Simulation summary

| Crystal | Symmetry | System | lab value | Functional | Result |
|---|---|---|---|---|---|
| Sn<sub>6</sub>Ru<sub>3</sub>Mn | P-4c2 | - | - | DFT-PBE | highest spin magnetic moment among all atomic sites 2.330 Bohr magnetons |
| AlBiPAs | P3m1 | - | - | MACE-MPA-0 (machine-learned potential) | lowest zone-centre optic mode frequency (negative when imaginary) 18.28 cm⁻¹ |
| Ga<sub>4</sub>Na | I4/mmm | -3.6% isotropic strain within the (001) plane | unstrained Ga4Na (I4/mmm): a = 4.23, c = 11.272 Å (diffraction) | DFT-PBEsol | unit cell dimension a 4.051 angstrom; calculated density 5.344 g/cm³; d<sub>min</sub>(Na–first shell) 3.124 angstrom; perpendicular strain ε<sub>⊥</sub> along the (001) normal 1.637 % |
| PbZnS2 | Cm | +1.5% biaxial strain in the (010) plane, other dimensions held | - | DFT-PBEsol | nearest-neighbor distance averaged over all atoms 2.409 angstrom; d<sub>min</sub>(Zn–first shell) 2.243 angstrom; longest Zn bond length in the first coordination shell 2.267 angstrom |